First-principles data

formula, symmetry, case, lab value, functional, remark, calculated maximum bandgap in the neighbourhood of the Fermi energy [eV], calculated HOMO-LUMO gap [eV]
Pb₄SeTe₃, Pm, "neutral antisite Se on the Te sublattice (site 1 of 3), 32-site supercell", -, DFT-HSE06, doubtful, 0.559, 0.559
InGa₂AlP₄, I4̄, "Cd replacing Al, on 1 of 4 sublattice sites", -, DFT-r2SCAN, -, 1.777, 0.000
Ba₃CaTe₄, P2/c, "neutral interstitial Ar, 32-site supercell", -, DFT-r2SCAN, -, 1.885, 1.885
cesium platinum iodide (Cs₂PtI₆), Fm3̄m, -, "optical gap = 1.3 eV (powder, UV-vis-NIR with integrating sphere)", WC, -, 1.381, 0.505